Task: estimate the r2SCAN+D3(BJ) result for Hf3Se4Te2 (space group C2/m).
Answer: volume 27.4 Å³ per atom

Q: What does HSE06 give for TaLiNa2S4 (space group No. 111) ([100] axis strained uniaxially by -2%)?
A: The volume is 35.8 Å³ per atom.

Task: estimate the LDA result for BeNaP (space group No. 187).
Answer: volume 16.5 Å³ per atom

Task: estimate the vdW-DF3-opt1 result for VZrTa10 (space group No. 12).
Answer: volume 17.6 Å³ per atom

Q: What does OFR2 give for Z-phase CrNbN ([001] axis strained uniaxially by -2%)?
A: The volume is 10.8 Å³ per atom.
As measured, unstrained CrNbN (P4/nmm) has a volume of 11.36 Å³/atom (diffraction).

Task: estimate the PET-MAD-S 1.6 (machine-learned potential) result for Ba2LaNbO6 (space group C2/m) (+2% uniaxial strain along [100]).
Answer: volume 16.3 Å³ per atom
In the lab, unstrained Ba2LaNbO6 (C2/m) shows a volume of 15.61 Å³/atom (300 K, diffraction).

Q: What does r2SCAN give for Y2Te3 (yttrium(III) telluride) (space group No. 70)?
A: The volume is 35.4 Å³ per atom.

Task: estimate the LDA result for ZnMnNiSr (space group No. 160).
Answer: volume 19.3 Å³ per atom

Task: estimate the r2SCAN+rVV10 result for InSc2Sb (space group No. 166).
Answer: volume 25.3 Å³ per atom

Task: estimate the PBEsol result for InGeTe2 (space group No. 166).
Answer: volume 27.4 Å³ per atom

Task: estimate the HSE06+D3(BJ) result for Sb4Se3 (space group No. 166) ([1-100] axis strained uniaxially by -2%).
Answer: volume 26.3 Å³ per atom

Task: estimate the PBEsol result for kesterite-type CZTS.
Answer: volume 19.4 Å³ per atom
Experimentally, it has a volume of 20.02 Å³/atom (293 K, diffraction).

Task: estimate the PET-OMat-S+D3(BJ) (machine-learned potential) result for HfS3 (space group P21/m).
Answer: volume 19.8 Å³ per atom

Q: What does LDA give for infinite-layer CuSrO2?
A: The volume is 12.4 Å³ per atom.

Q: What does PBEsol give for Al4GaInP6 (space group No. 156) ((0001) biaxial strain, ε = -3%)?
A: The volume is 20.3 Å³ per atom.

Task: estimate the r2SCAN result for AgSr2 (space group No. 139).
Answer: volume 37.7 Å³ per atom

Task: estimate the PBEsol result for Na2BeSiSe4 (space group No. 82).
Answer: volume 23.0 Å³ per atom

Task: estimate the optPBE-vdW result for ScVO4 (scandium vanadate) (space group No. 13) (at 3 GPa).
Answer: volume 10.3 Å³ per atom
When ScVO4 (I41/amd) at ambient pressure is measured, the volume is 11.72 Å³/atom (diffraction).

Task: estimate the HSE06 result for ordered HgS0.5Te0.5 (space group No. 115) ((001) biaxial strain, ε = +3%).
Answer: volume 31.0 Å³ per atom

Q: What does r2SCAN give for NaCl-type sodium bromide?
A: The volume is 26.3 Å³ per atom.
In the lab, it shows a volume of 26.65 Å³/atom (305 K, diffraction).

Task: estimate the vdW-DF-cx result for Mg2SrF6 (space group No. 162).
Answer: volume 13.9 Å³ per atom

Q: What does r2SCAN give for moganite (silica) ((010) biaxial strain, ε = +0.5%)?
A: The volume is 12.8 Å³ per atom.
In the lab, unstrained SiO2 (C2/c) shows a volume of 12.67 Å³/atom (298 K, diffraction).

Task: estimate the r2SCAN+rVV10 result for Mo2W2Te5Se3 (space group No. 6).
Answer: volume 24.0 Å³ per atom

Q: What does MACE-MPA-0 (machine-learned potential) give for SnCs2S2O8 (space group No. 166)?
A: The volume is 17.5 Å³ per atom.

Task: estimate the LDA result for A-type Y2O3 (space group P-3m1).
Answer: volume 12.9 Å³ per atom
In experiments on Y2O3 (Ia-3), the volume is 14.81 Å³/atom (diffraction).

Task: estimate the HSE12 result for NiRhV6 (space group No. 200).
Answer: volume 12.7 Å³ per atom

Task: estimate the r2SCAN result for MoAlB4 (space group P6/mmm).
Answer: volume 8.6 Å³ per atom

Q: What does SevenNet-l3i5 (machine-learned potential) give for LuMgNO (space group No. 51)?
A: The volume is 13.7 Å³ per atom.

Q: What does PBEsol give for Ni3InSn2 (space group P6/mmm) (-1.5% biaxial strain in the (0001) plane)?
A: The volume is 16.4 Å³ per atom.

Task: estimate the HSE06 result for SrMgIn2 (space group Fm-3m).
Answer: volume 27.7 Å³ per atom

Task: estimate the HSE06 result for ordered Hg0.25Mg0.75O (space group No. 115).
Answer: volume 13.1 Å³ per atom

Q: What does HSE06 give for ordered InAs0.4Sb0.6 (space group No. 44) ((001) biaxial strain, ε = -3%)?
A: The volume is 31.3 Å³ per atom.